Tl2Al2SSe3 (space group P3m1) was studied in PET-OMAD-S+D3(BJ) (machine-learned potential), where its enthalpy of formation equals -0.38 eV atom⁻¹.
Within MACE-MPA-0 (machine-learned potential), tetragonal SrTiO3 (STO) (space group P4mm, No. 99) is found to have an enthalpy of formation of -3.30 eV atom⁻¹. In experiments on SrTiO3 (Pm-3m), the formation enthalpy is -400.9 kcal/mol, or -3.477 eV/atom (298 K).
Within PBE, hexagonal BiCo4In (space group P-6m2, No. 187) is found to have an enthalpy of formation of 0.41 eV atom⁻¹.
Within SevenNet-0 (machine-learned potential), monoclinic CO4Sn (space group C2/m, No. 12) is found to have an enthalpy of formation of -1.13 eV atom⁻¹.
cubic perovskite cadmium hafnate was studied in MACE-MPA-0 (machine-learned potential), where its enthalpy of formation equals -2.42 eV atom⁻¹.
Within PBE+U, orthorhombic CoF7Na2Zn (space group Ima2, No. 46) is found to have an enthalpy of formation of -2.64 eV atom⁻¹.
monoclinic ErFeGe2O7 (space group C2/m, No. 12) was studied in PBE+U, where its enthalpy of formation equals -2.49 eV atom⁻¹.
Within SCAN, trigonal IrMo (space group P-3m1, No. 164) (remark: doubtful: it includes the strain energy of another functional's geometry) is found to have an enthalpy of formation of -0.05 eV atom⁻¹.
Within rSCAN, MgLu2O4 (space group I4/mmm) (remark: doubtful: it includes the strain energy of another functional's geometry) is found to have an enthalpy of formation of -3.37 eV atom⁻¹.
Within PBE, tetragonal Li4O4W (space group I4/m, No. 87) is found to have an enthalpy of formation of -1.97 eV atom⁻¹.
trigonal AsPdRe (space group P31m, No. 157) was studied in PBE, where its enthalpy of formation equals 0.39 eV atom⁻¹.
Within PBE, Hf3VCN3 (space group Amm2) is found to have an enthalpy of formation of -1.40 eV atom⁻¹.
Within PBE, CdZnO2 (space group P3m1) is found to have an enthalpy of formation of -1.16 eV atom⁻¹.
Within r²SCAN, wurtzite zinc(II) selenide (space group P63mc, No. 186) is found to have an enthalpy of formation of -0.84 eV atom⁻¹. When ZnSe (zincblende, F-43m) is measured, the formation enthalpy is -0.8457 eV/atom (300 K).
Within MACE-MPA-0 (machine-learned potential), orthorhombic AsCoIrP (space group Pmm2, No. 25) is found to have an enthalpy of formation of -0.24 eV atom⁻¹.
Within MACE-MPA-0 (machine-learned potential), monoclinic N7Nb5Ta2 (space group C2/m, No. 12) is found to have an enthalpy of formation of -0.96 eV atom⁻¹.
rock-salt PbSe (space group Fm-3m) (started as rocksalt) was studied in r²SCAN+rVV10 (remark: doubtful: it includes the strain energy of another functional's geometry), where its enthalpy of formation equals -0.70 eV atom⁻¹. When it is measured, the formation enthalpy is -103 kJ/mol (cubic).
cubic LaMnO3 (lanthanum manganite) (space group Pm-3m, No. 221) was studied in LAK (remark: doubtful: it includes the strain energy of another functional's geometry), where its enthalpy of formation equals -3.02 eV atom⁻¹. Experimentally, LaMnO3 (Pnma) has a formation enthalpy of -1425 kJ/mol, or -2.954 eV/atom (298.15 K, experimental standard enthalpy).
Within PET-OMat-S (machine-learned potential), tetragonal AlCo2Nb (space group P4/mmm, No. 123) is found to have an enthalpy of formation of -0.35 eV atom⁻¹.
Within TPSS, ideal β-cristobalite germania (space group Fd-3m, No. 227) is found to have an enthalpy of formation of -1.59 eV atom⁻¹. Measurements on GeO2 (phase not stated) find a formation enthalpy of -580 kJ/mol (298 K).
cubic C3GeTi4 (space group P-43m, No. 215) was studied in PBEsol, where its enthalpy of formation equals 0.07 eV atom⁻¹.
GeSb2S4 (space group I-4m2) was studied in r²SCAN, where its enthalpy of formation equals -0.16 eV atom⁻¹.
Sr3HfTiO7 (space group I4mm) was studied in r²SCAN, where its enthalpy of formation equals -3.51 eV atom⁻¹.
Within PBEsol, Li6CdGa5 (space group P3m1) is found to have an enthalpy of formation of -0.33 eV atom⁻¹.